Calculated properties

formula & symmetry & system & functional & remark & result & experiment \\
\hline
C49 TiSi2 & Cmcm & (100) surface, 5.3 Å film & DFT (r2SCAN) & - & E$_{surf}$ 2.22 J m-2 & - \\
Ca2FeO3Cl & P4/nmm & - & PBE+D3(BJ) & - & maximum atom-resolved spin moment 3.439 μ_B & ordered moment = 3.89 μB (for Fe, 4 K, neutron powder diffraction) \\
germanium disulfide & P4$_2$/nmc, #137 & 2D form, 1 layer & DFT (LDA) & doubtful: it includes the strain energy of another functional's geometry & heat of formation -0.32 eV per atom & - \\
nickel monoaluminide & Cmmm, #65 & palladium incorporated on the nickel sublattice, under -2% of biaxial strain in the (110) plane, 12.5% Pd & DFT (PBEsol) & - & mean density of states in a window of roughly ±0.4 eV centred on E$_F$ 0.413 states/eV per atom & - \\
(110) zinc-blende aluminum phosphide surface & - & 13.5 Å film & PBE+D3(BJ) & - & electron affinity (EA) 4.57 eV & - \\
Ti$_2$Cu$_{12}$AlNi & Fmm2, #42 & - & DFT (r2SCAN) & - & average bond length from Ni to its 12 closest atoms 2.553 angstrom & - \\
InS & P63/mmc & sheet, 2 layers & DFT (LDA) & - & conduction-band effective mass 0.21 m0 & - \\
NiMn & R-3m & (10-10) surface, 4.9 Å film & DFT (PBEsol) & doubtful & WF 4.75 eV & - \\
(11-20) Ti$_2$NP surface & R-3m, #166 & 9.5 Å film & DFT (PBE) & - & computed E$_g$ 0.00 eV & - \\
CuAu-I ordered InGaAs$_2$ & P-4m2, #115 & silicon incorporated on the gallium sublattice, 1 in 8 & revPBE+D3(BJ) & doubtful: it includes the strain energy of another functional's geometry & energy of substitution 1.28 eV & - \\
Ti$_3$Ta$_3$C$_4$Si$_2$ & P3m1, #156 & neutral vacancy on the tantalum sublattice (site 1 of 3), 48-atom cell & DFT (r2SCAN) & - & mean density of states in a window of roughly ±0.4 eV centred on E$_F$ 0.314 states/eV per atom & - \\
(10-10) PbCdTe$_2$ surface & R-3m, #166 & 5.2 Å film & DFT (PBE) & - & E$_{vac}$ − E$_{VBM}$ 4.64 eV & - \\
TiGeO$_4$ & Cmmm, #65 & - & DFT (PBEsol) & - & unit-cell edge length a 6.405 angstrom; lattice parameter b 6.431 angstrom; length of lattice vector c 2.893 angstrom & - \\
(110) CoNiSi$_4$ surface & I4$_1$/amd, #141 & 3.8 Å film & DFT (PBE) & - & nearest-neighbor distance averaged over all atoms 2.304 angstrom; distance between the top and bottom atomic planes of the slab 2.099 angstrom; shortest interatomic distance 2.292 angstrom & - \\
PtSeTe & P3m1 & - & DFT (PBEsol) & - & heat of formation -0.41 eV per atom & - \\
oP10-iron tetraboride & - & phosphorus incorporated on the boron sublattice (6-fold site), 6.25% P & DFT (PBEsol) & - & mean density of states in a window of roughly ±0.4 eV centred on E$_F$ 0.435 states/eV per atom & - \\
(110) NiFe surface & P4/nmm, #129 & 7.0 Å film & DFT (LDA) & doubtful: it includes the strain energy of another functional's geometry & E$_{surf}$ 3.16 J m-2 & - \\
W$_3$MoSe$_8$ & P-6m2, #187 & neutral vacancy on the selenium sublattice (site 1 of 4), 36-atom cell, from the pure elements & r2SCAN+rVV10 & doubtful: it includes the strain energy of another functional's geometry & formation enthalpy 3.22 eV & - \\
(110) Hf$_3$CN$_2$ surface & I4/mmm, #139 & 6.9 Å film & DFT (r2SCAN) & - & WF 2.51 eV & - \\
Tl$_2$TiF$_6$ & P-3m1, #164 & - & PBEsol+U & - & computed minimum vertical band gap 4.104 eV & - \\
Al$_2$InGa$_3$Sb$_6$ & P31m, #157 & lead incorporated on the gallium sublattice, 1 in 9 & AM05 & doubtful: it includes the strain energy of another functional's geometry & energy of substitution 0.87 eV & - \\
WMoO$_6$ & P4/nmm, #129 & nitrogen incorporated on the oxygen sublattice (next to 1 W), 1 in 24 & DFT (PBEsol) & - & energy of substitution 4.89 eV & - \\
arsenic & - & 2D form, under +2% of biaxial strain in its plane & HSE06+D3(BJ) & - & computed largest gap near E$_F$ 0.542 eV; computed ε(lowest unoccupied) − ε(highest occupied) 0.542 eV & - \\
HfZr$_5$ & P6/mmm, #191 & - & PET-OMAD-S (machine-learned potential) & - & G$_{VRH}$ 37.06 GPa; aggregate Young's modulus Y (VRH) 97.59 GPa; single-crystal elastic constant C11 163.4 GPa; single-crystal elastic constant C12 71.56 GPa; single-crystal elastic constant C13 42.51 GPa; single-crystal elastic constant C33 160.8 GPa & - \\
SnGeO$_4$ & P2$_1$/c, #14 & - & DFT (PBEsol) & - & heat of formation -1.62 eV per atom & - \\
Ge$_2$SSe & - & neutral vacancy on the germanium sublattice (next to 2 S and 1 Se) in a sheet, 36-atom cell & DFT (LDA) & doubtful & WF 4.95 eV & - \\
Ti$_2$Ag & I4/mmm, #139 & - & EAM (force field) & - & cell volume per atom 17.9 Å³ per atom & - \\
(11-20) InAlN$_2$ surface & P3m1, #156 & 6.6 Å film & DFT (r2SCAN) & - & electron affinity (EA) 4.23 eV & - \\
(110) fcc palladium surface & - & 9.6 Å film & PBE+rVV10L & doubtful: the average over energy may be far from the value at the Fermi level itself, and can even change the other way & mean density of states in a window of roughly ±0.2 eV centred on E$_F$ 2.271 states/eV per atom & - \\
InGaSe$_2$ & P-3m1, #164 & 2D form, 4 layers & HSE06@PBE & - & electron affinity (EA) 4.21 eV & - \\
Hf3ZrO8 & P1 & - & DFT (r2SCAN) & - & computed E$_g$ 4.40 eV & - \\
KRbAu2 & Fm-3m & (110) surface, 5.8 Å film & r2SCAN+rVV10 & - & E$_{vac}$ − E$_{VBM}$ 3.66 eV & - \\